When InGaAl2As2Sb2 (P2) is calculated with SCAN+rVV10, the ΔEf is -0.26 eV per atom.

When ScInSb₂S₆ (R3m, rhombohedral) is calculated with rVV10, the calculated smallest direct gap is 0.786 eV.

When V₆Pd₂CuAu (Amm2, orthorhombic) is calculated with r²SCAN (remark: without LO-TO splitting), the highest Γ-point phonon frequency is 320 cm⁻¹.

We ran r²SCAN on ZrIrP (F-43m) and found that its hole eff. mass (directional harmonic avg.) is 0.284 m₀.

We ran r2SCAN+SOC on LaGa₂Sb (P4/mmm, tetragonal) and found that its density of states within about 0.2 eV of the Fermi energy is 0.395 states/eV per atom.

We ran r²SCAN on LaPt₃B (P4mm, tetragonal) and found that its ΔEf is -0.98 eV per atom.

When LaAuCdGe₂ (I4̄m2, tetragonal) is calculated with r²SCAN, the density of states within about 0.2 eV of the Fermi energy is 0.461 states/eV per atom, the Drude plasma energy ħω_p averaged over directions is 4.521 eV, the Drude ħω_p (ab-plane component) is 3.739 eV, the intraband plasma frequency ωp (E ∥ c) is 5.777 eV, the orientationally averaged ρλ figure of merit is 15.42 10⁻¹⁶ Ω m² and the ab-plane ρ × λ is 23.27 10⁻¹⁶ Ω m².

We ran GGA-PBEsol on ScPd₅P (P4/mmm, tetragonal) and found that its bulk resistivity at room temperature is 19.5 μΩ cm.

We ran MACE-MPA-0 (machine-learned potential) on AlB₃As₄ (R3m, rhombohedral) (under 16 GPa pressure) and found that its atomic volume is 14.2 Å³/atom.

We ran GGA-PBEsol on CsRbCa2Bi2 (P4mm) and found that its atomic volume is 42.8 Å³/atom.

We ran LDA on NbCu4 (I4/m) and found that its atomic volume is 12.2 Å³/atom.

When zinc-blende gallium(III) nitride is calculated with GGA-PBEsol, the maximum phonon frequency at Γ (simulation cell) is 534.3 cm⁻¹.

When ordered ZnSe₀.₁₂₅Te₀.₈₇₅ (P3m1, trigonal) (-3% equibiaxial strain in (101̄0), other strain components zero) is calculated with GGA-PBEsol, the elastic strain energy is 20.02 meV per atom and the average in-plane stress (tensile positive) is -4.191 GPa.

We ran HSE on LaCo3Al2 (P6/mmm) (remark: doubtful) and found that its maximum phonon frequency at Γ (simulation cell) is 366.1 cm⁻¹.

When Y₂HfC₃ (I4/mmm, tetragonal) is calculated with MACE-MPA-0 (machine-learned potential), the atomic volume is 15.1 Å³/atom.

When HfNi₅ (Cmmm, orthorhombic) (+3% equibiaxial strain in (100), other strain components zero) is calculated with GGA-PBEsol, the lowest Γ-point phonon frequency excluding acoustic modes (imaginary reported as negative) is 120.6 cm⁻¹.

We ran WC on Sc₃AlO (P6₃/mmc, hexagonal) and found that its density of states within about 0.2 eV of the Fermi energy is 1.073 states/eV per atom.

We ran r²SCAN on CsGaTe₂ (C2, monoclinic) and found that its ΔEf is -0.86 eV per atom.

When Sr₃Fe₂O₅ (Immm, orthorhombic) (under 4 GPa pressure) is calculated with GGA-PBEsol, the density of states within about 0.2 eV of the Fermi energy is 0.461 states/eV per atom, the spin polarisation near the Fermi level is -68.96 % and the highest spin magnetic moment among all atomic sites is 2.146 Bohr magnetons. As measured, Sr3Fe2O5 (Immm) has an ordered moment of 2.76 μB (for Fe, at 1.4 K, by neutron diffraction, on a powder).

When TaIr (I4₁/amd, tetragonal) is calculated with HSE (remark: without LO-TO splitting), the highest Γ-point phonon frequency is 220 cm⁻¹.

When Ta3W2 (I4/mmm) is calculated with EAM (force field) (remark: without LO-TO splitting), the highest Γ-point phonon frequency is 164 cm⁻¹.

When Be₄SO₃ (Amm2, orthorhombic) is calculated with SevenNet-0 (machine-learned potential), the atomic volume is 8.8 Å³/atom.

When Ti₂AlN MAX phase ([0001], [112̄0] shear strain component = +3.38%) is calculated with SCAN+rVV10, the calculated electronic band gap is 0.00 eV. In the lab, unstrained Ti2AlN (MAX phase, P63/mmc) shows a band gap of 0 eV (a metal, no gap).

We ran revTPSS on MgCdSSe (P4/mmm, tetragonal) and found that its ΔEf is -0.95 eV per atom.

We ran LDA on Mg₂CdZn₂S₅ (I4̄m2, tetragonal) ((001) plane strained biaxially by +3%) and found that its elastic strain energy is 7.142 meV per atom and its average in-plane stress (tensile positive) is 1.738 GPa.

We ran SCAN+rVV10 on silver aluminium telluride (Pmn2₁, orthorhombic) and found that its atomic volume is 30.2 Å³/atom. In the lab, AgAlTe2 (I-42d) shows a volume of 29.31 Å³/atom (diffraction).

We ran HSE on Nb₅Ga (P2/m, monoclinic) (-0.75% [100] uniaxial strain) and found that its atomic volume is 17.3 Å³/atom.

We ran GGA-PBEsol on V₈Rh (I4/mmm, tetragonal) (-1.2% [001] uniaxial strain) (remark: without LO-TO splitting) and found that its highest Γ-point phonon frequency is 329 cm⁻¹.

When LuNbGe4 (Amm2) (on the lattice of LuHfGe4) is calculated with PET-OMAD-S (machine-learned potential) (remark: without LO-TO splitting), the highest Γ-point phonon frequency is 223 cm⁻¹.

When V3Mo3Ni2 (R32) is calculated with r²SCAN, the lowest Γ-point phonon frequency excluding acoustic modes (imaginary reported as negative) is 127.2 cm⁻¹.

When TaNi₅ (Cmmm, orthorhombic) is calculated with r²SCAN, the longest Ta bond length in the first coordination shell is 2.560 Å.

We ran HSE on SrCaSF₂ (I4mm, tetragonal) ((1+1) SL) and found that its calculated electronic band gap is 4.53 eV.